Computed values

Compound & Symmetry & System & Method & Remark & Result & experiment \\
\hline
In3Ag5O4 & C2/m & - & DFT (PBEsol) & - & mean Ag-site bond distance (CN = 2) 2.077 Å & - \\
rhombohedral Cu₃NaO₂ & R-3m & - & SevenNet-l3i5 (machine-learned potential) & - & formation energy per atom -0.7 eV per atom & - \\
trigonal ordered Hg₀.₅Zn₀.₅S & P3m1 & +1% strain applied along the [11-20] axis & PET-OMat-S+D3(BJ) (machine-learned potential) & - & strain-induced change in total energy 0.398 meV per atom; longitudinal stress in uniaxial tension (+) or compression (−) 0.549 GPa & - \\
orthorhombic FeMnNiPt & Pmm2 & - & DFT (PBEsol) & - & electronic DOS in a window of about ±0.4 eV centered on the Fermi energy 0.987 states/eV per atom; max. atomic spin moment ms 3.419 μB & - \\
rhombohedral AlInO₆Sc₂ & R3 & (0001)-plane biaxial strain: +1.5% & DFT (PBE) & - & reciprocal of the direction-averaged inverse hole effective mass 1.281 m₀ & - \\
hexagonal zinc sulphide & P6₃mc & initial space group P63mc, form 1 & WC & - & calculated lowest direct band-gap energy E_dir 2.355 eV & ZnS (β, F-43m): band gap 3.6 eV (0 K) \\
orthorhombic O₅Ti₂V & Cmcm & - & r2SCAN meta-GGA & - & max. atomic spin moment ms 2.220 μB & - \\
rock-salt cadmium sulphide & Fm-3m & - & r2SCAN meta-GGA & - & mean atomic volume 20 Å^3/atom & CdS (F-43m): volume 24.81 Å³/atom (diffraction) \\
monoclinic ordered Sc₀.₅Ga₀.₅N & Cm & (001)-plane biaxial strain: -1.5% & PET-OMat-S (machine-learned potential) & - & mean atomic volume 13 Å^3/atom & - \\
GeS₄Sb₂ & - & 2D form, uniaxial strain εyy = -2.4%, y in-plane and ⊥ shortest lattice vector & r2SCAN+rVV10 & doubtful & conduction band minimum below the vacuum level 4.8 eV & - \\
orthorhombic AlCsSeTe & Fmmm & +1.5% strain applied along the [010] axis & optB88-vdW & - & mean atomic volume 35 Å^3/atom & - \\
alpha-magnesium metal & - & (11-20)-plane biaxial strain: -1.2% & MEAM (force field) & - & strain-induced change in total energy 1.458 meV per atom; mean biaxial stress (tension positive) -0.843 GPa & - \\